DFT results

Formula; Symmetry; Theory; Result; experiment
K2(N3)Br; P4/mbm, #127; r2SCAN; "density 2.58 g/cm³; energy above competing phases 13 meV/atom; cohesive energy 3.68 eV/atom"; -
LaCo2GeC; Cmcm, #63; PBEsol+DMFT at 600 K with a fixed double counting, paramagnetic; "paramagnet's gap by DMFT 0.0 eV; mass enhancement by DMFT 1.3; electronic heat capacity coefficient γ by DMFT, per formula unit 8.3 mJ/(mol K²); largest instantaneous local moment along one axis by DMFT 1.46 μB; paramagnet's largest lasting local moment along one axis by DMFT 0.1 μB"; -
Pb2ReO5; C2/m, #12; PBEsol; net magnetic moment 0.00 μB per atom; -
Ta3WRe4; Im-3m; PBE; "density 18.85 g/cm³; energy above competing phases 18 meV/atom; cohesive energy 8.31 eV/atom; states at Fermi level 0.42 per eV per atom"; -
CsNaZrF6; F-43m, #216; r2SCAN; "density 3.55 g/cm³; energy above competing phases 34 meV/atom; cohesive energy 5.05 eV/atom"; -
Li2CaSiO4 (lithium calcium orthosilicate); I-42m, #121; HSE06; calculated least direct gap 7.72 eV; -
BaAg2ZrS4; I222; r2SCAN; net magnetic moment 0.00 μB per atom; -
B1 neodymium monoantimonide; -; r²SCAN+rVV10; volume 32.4 Å³ per atom; volume 31.82 Å³/atom (diffraction)
AgReN2; P63/mmc, #194; r2SCAN; "energy given off on taking up O2 4.74 eV per molecule; mass that the first step takes up as O2 9.9 %"; -
MnIr2; Pnma, #62; r2SCAN; net magnetic moment 0.00 μB per atom; -
AgYTe2; P-421m, #113; HSE06; formation energy -1.13 eV per atom; -
CsNb3O6; P-62m, #189; r2SCAN; volume 17.2 Å³ per atom; -
NiV2O6 (nickel(II) metavanadate); P42/mnm, #136; r²SCAN+U; net magnetic moment 0.00 μB per atom; -
Cs2TlGaH4; Amm2, #38; r2SCAN; electronic permittivity by r2SCAN 7.00; -
LuScO3 (lutetium scandium oxide); Pnma, #62; HSE06; formation energy -3.66 eV per atom; -
MgIn2S4 (magnesium thioindate); Imma, #74; r2SCAN; "density 4.07 g/cm³; energy above competing phases -16 meV/atom; cohesive energy 3.66 eV/atom"; MgIn2S4 (spinel, Fd-3m): density 4.132 g/cm³ (X-ray density)